Computed values

[DFT-r2SCAN] WVSe4 (P-6m2), neutral vanadium-on-tungsten antisite defect, 24-atom supercell, elemental reference states (remark: doubtful: it includes the strain energy of another functional's geometry): energy of formation = -0.41 eV
[DFT-PBEsol] AlSb (I-4m2), neutral vacancy on the aluminum sublattice (V_Al), 54-atom supercell at +1.6% equibiaxial strain parallel to (001), Al-rich growth conditions: energy of formation = 2.49 eV
[r2SCAN+D3(BJ)] nevskite (BiSe) (P-3m1), neutral Bi vacancy (site 3 of 3), 36-atom cell, Se-rich: energy of formation = 1.76 eV
[SevenNet-0 (machine-learned potential)] rock-salt LaAs (Fm-3m), neutral As vacancy, 32-atom cell, La-rich: energy of formation = -0.33 eV
[vdW-DF2] NbW2 (I4/mmm), neutral Nb vacancy, 27-atom cell, W-rich (remark: doubtful: it includes the strain energy of another functional's geometry): energy of formation = 3.64 eV
[MACE-MPA-0 (machine-learned potential)] Al2PAs (R3m), neutral aluminum-on-arsenic antisite defect (Al_As), biaxially strained by +1.2% in the (0001) plane ({111} in cubic notation), cell of 28 atoms, elemental reference states: energy of formation = 2.61 eV
[DFT-r2SCAN] Ca2Pd3Ge (R-3m), neutral calcium-on-germanium antisite defect (Ca_Ge), 24-atom supercell, elemental reference states: energy of formation = 2.58 eV
[DFT (LDA)] GaAlO3 (P1), neutral aluminum-on-gallium antisite defect (Al_Ga) (6-fold site), 30-atom supercell, elemental reference states (remark: doubtful: it includes the strain energy of another functional's geometry): energy of formation = -3.05 eV
[PET-MAD-S 1.6 (machine-learned potential)] SnSi3Ge4 (Amm2), neutral interstitial tin (Sn_i), 32-atom supercell, elemental reference states: energy of formation = 4.13 eV
[revTPSS] Zn3S2Se (P2_1), neutral vacancy on the sulfur sublattice (V_S) (site 2 of 2), 24-atom supercell, elemental reference states (remark: doubtful: it includes the strain energy of another functional's geometry): energy of formation = 3.50 eV
[PET-OMAD-S (machine-learned potential)] β-WSi2, neutral vacancy on the tungsten sublattice (V_W), silicon-rich, 27 atoms/cell: energy of formation = 1.33 eV
[PET-MAD-S 1.6 (machine-learned potential)] RuIr2Si6 (P-3m1), neutral vacancy on the iridium sublattice (V_Ir), 36-atom supercell, elemental reference states (remark: doubtful: it relaxed to a cell whose proportions differ from the given one's by over 8%): energy of formation = 2.15 eV
[DFT-PBE] ScVB4 (Pmmm), neutral B vacancy (site 2 of 2), 24-atom cell, from the pure elements: energy of formation = 3.01 eV
[PET-OMat-S (machine-learned potential)] CuAg7O4 (R-3m), neutral copper-on-silver antisite defect (Cu_Ag) (site 3 of 3), 24-atom supercell, elemental reference states: energy of formation = -0.59 eV
[DFT-PBE] K5Cl3Br2 (C2/m), neutral vacancy on the bromine sublattice (V_Br), 30-atom supercell, elemental reference states (remark: doubtful): energy of formation = 4.12 eV
[DFT-r2SCAN] Sr2ZrRuO6 (I4/m), neutral vacancy on the oxygen sublattice (V_O) (4-fold site), 30-atom supercell, elemental reference states (remark: doubtful: it includes the strain energy of another functional's geometry): energy of formation = 4.79 eV
[DFT-PBEsol] InGaPSb (R3m), neutral vacancy on the antimony sublattice (V_Sb) (next to 1 Ga and 3 In), 32-atom supercell, elemental reference states (remark: doubtful): energy of formation = 1.27 eV
[DFT-PBEsol] PbGe3O8 (Immm), neutral vacancy on the oxygen sublattice (V_O) (site 1 of 3), 24-atom supercell, elemental reference states (remark: doubtful): energy of formation = 2.13 eV
[MACE-MPA-0 (machine-learned potential)] Pd, neutral lattice vacancy (V_Pd), 27-atom supercell, elemental reference states: energy of formation = 1.23 eV [lab value: Pd (Fm-3m): vacancy formation energy 1.85 eV (by positron annihilation)]
[PET-OMat-S (machine-learned potential)] Heusler LiPd2Ge (Fm-3m), neutral Pd vacancy, 32-atom cell, from the pure elements: energy of formation = 0.94 eV
[rev-vdW-DF2] CdAs2 (I4_122), neutral interstitial cadmium (Cd_i), arsenic-rich, 24 atoms/cell (remark: doubtful: it includes the strain energy of another functional's geometry): energy of formation = 0.88 eV
[DFT-PBEsol] open-framework Si (Si24), neutral lattice vacancy (V_Si) (site 3 of 3), 60-atom supercell, elemental reference states: energy of formation = 3.24 eV
[MACE-MPA-0 (machine-learned potential)] NiCu3 (Cmmm), neutral Cu-on-Ni antisite, 32-atom cell, Cu-rich: energy of formation = -0.03 eV
[DFT-PBE] GaAlAsSb (Pm), neutral vacancy on the aluminum sublattice (V_Al) (site 2 of 4), 32-atom supercell, elemental reference states (remark: doubtful: it includes the strain energy of another functional's geometry): energy of formation = 1.63 eV